Simulation summary

## cubic perovskite TiCaO3
PET-OMat-S (machine-learned potential) results
GH: 101.2 GPa
polycrystalline Young's modulus (Hill): 254.0 GPa
elastic modulus C11: 325.8 GPa
elastic modulus C12: 96.90 GPa
elastic modulus C44: 93.16 GPa
ν_VRH: 0.256
experiment: TiCaO3 (Pnma): shear modulus 105.5 GPa (polycrystal, pulse-echo ultrasonics); TiCaO3 (perovskite, Pnma): Poisson's ratio 0.25

## Zr2WHfSi4 in Pm, uniaxial strain ∥ [010]: -3%
GGA-PBE results
mean density of states in a window of roughly ±0.2 eV centred on EF: 0.444 states/eV per atom

## SnSiC2 in P3m1, -3% [0001] uniaxial strain, lateral dimensions fixed
HSE06@PBE results
calculated Eg^dir: 3.034 eV

## AlGaSc2O6 in Cm, -3% [010] uniaxial strain, lateral dimensions fixed
MACE-MPA-0 (machine-learned potential) results
E_strain: 9.979 meV/atom
tension-positive uniaxial stress: -9.640 GPa

## SnMgO2 in P4mm
r2SCAN+D3(BJ) results
remark: doubtful: it includes the strain energy of another functional's geometry
E_form: -1.91 eV per atom

## As2Sb2SeTe5 in Cm
GGA-PBEsol results
E_form: -0.07 eV per atom

## ZnCdSeTe in R3m, +1.5% [1-100] uniaxial strain, lateral dimensions fixed
PET-MAD-S 1.6 (machine-learned potential) results
remark: without LO-TO splitting
highest phonon wavenumber at q = 0 (without LO–TO splitting): 200 cm-1

## InPS4 in I-4, +3% [100] uniaxial strain, lateral dimensions fixed
MACE-MPA-0 (machine-learned potential) results
E_strain: 2.006 meV/atom
tension-positive uniaxial stress: 0.819 GPa

## ThCr2Si2-type Pd2LaAs2, (001) plane strained biaxially by +2%, remaining dimensions unchanged
DFT-LDA results
mean nearest-neighbor separation: 2.686 Å
min. La–1NN distance: 3.314 Å
longest center-to-vertex distance in the La coordination polyhedron: 3.362 Å

## MnFeCo3Ni3 in R-3m, +1.6% biaxial strain in the (0001) plane, other dimensions held
GGA-PBEsol results
mean nearest-neighbor separation: 2.484 Å
min. Fe–1NN distance: 2.484 Å
longest center-to-vertex distance in the Fe coordination polyhedron: 2.500 Å

## SnSb2Se2Te2 in R-3m, +1.6% (0001) biaxial strain
SCAN results
calculated band gap Eg: 0.00 eV

## LaYO3 in Cm, +2% biaxial strain in the (001) plane, other dimensions held
DFT-LDA results
remark: doubtful
hole effective mass mh* harmonically averaged over directions: 1.721 m_e

## Cu4NbTi in F-43m
DFT-LDA results
volume per atom: 12.7 Å³/atom

## In2AlGa3N6 in P31m, uniaxial strain ∥ [1-100]: +3%
r2SCAN meta-GGA results
volume per atom: 12.7 Å³/atom

## Lu2YLaO6 in Pm, uniaxial strain ∥ [100]: -2%
GGA-PBE results
remark: doubtful
hole effective mass mh* harmonically averaged over directions: 1.165 m_e

## Ga4InAs5 in R3m
MACE-MPA-0 (machine-learned potential) results
GH: 26.95 GPa
polycrystalline Young's modulus (Hill): 69.94 GPa
elastic modulus C11: 101.1 GPa
elastic modulus C12: 38.24 GPa
elastic modulus C13: 31.10 GPa
elastic modulus C33: 115.2 GPa

## W2Ta3C5 in R-3m, +3% (0001) biaxial strain
GGA-PBEsol results
mean density of states in a window of roughly ±0.2 eV centred on EF: 0.405 states/eV per atom
E_strain: 36.42 meV/atom
mean in-plane stress σ∥ (positive = tensile): 17.16 GPa

## Zr3Ti3C2N4 in Cm, +1% uniaxial strain along [010]
r2SCAN meta-GGA results
mean density of states in a window of roughly ±0.4 eV centred on EF: 0.333 states/eV per atom
E_strain: 1.384 meV/atom
tension-positive uniaxial stress: 4.162 GPa

## Hf3TiSe4Te4, sheet
PBEsol+SOC results
mean density of states in a window of roughly ±0.2 eV centred on EF: 0.268 states/eV per atom

## NbZrHf2O8 in Pmm2
PET-OMat-S (machine-learned potential) results
remark: without LO-TO splitting
highest phonon wavenumber at q = 0 (without LO–TO splitting): 668 cm-1

## Cs3SbAsBr9 in P3m1
PBE+D3(BJ) results
E_form: -1.55 eV per atom

## cubic VN
MS2 results
E_form: -1.04 eV per atom
experiment: formation enthalpy -52 kcal/mol (298 K)

## Ge2SbAlSe5 in P3m1, +0.8% (0001) biaxial strain
rev-vdW-DF2 results
perpendicular strain ε⊥ along the (0001) normal: -0.712 %

## Ni15Co4Lu5C6 in P6/mmm
GGA-PBE results
highest spin magnetic moment among all atomic sites: 1.380 μ_B

## ZnHgS2 in P3m1
GW (G0W0@PBE) results
calculated band gap Eg: 1.09 eV

## Al2PAs in Cc
GGA-PBEsol results
E_form: -0.50 eV per atom

## Na3SbS4 in I-43m, +2.25% shear strain between [001] and [110]
HSE06@PBE results
calculated band gap Eg: 2.98 eV

## VAl in P-6m2, +4.5% biaxial strain in the (0001) plane
GGA-PBEsol results
remark: without LO-TO splitting
highest phonon wavenumber at q = 0 (without LO–TO splitting): 369 cm-1

## ZnSiN2 in R3m, +1.6% (0001) biaxial strain
GGA-PBE results
remark: without LO-TO splitting
highest phonon wavenumber at q = 0 (without LO–TO splitting): 969 cm-1

## Zr2La2O7 pyrochlore
HSE06@PBE results
calculated band gap Eg: 5.71 eV

## Zn3MgS3Te in P3m1
PBE+D3(BJ) results
effective mass of electrons: 0.17 m_e

## hexagonal GaYO3 in P63cm
SevenNet-l3i5 (machine-learned potential) results
E_form: -2.71 eV per atom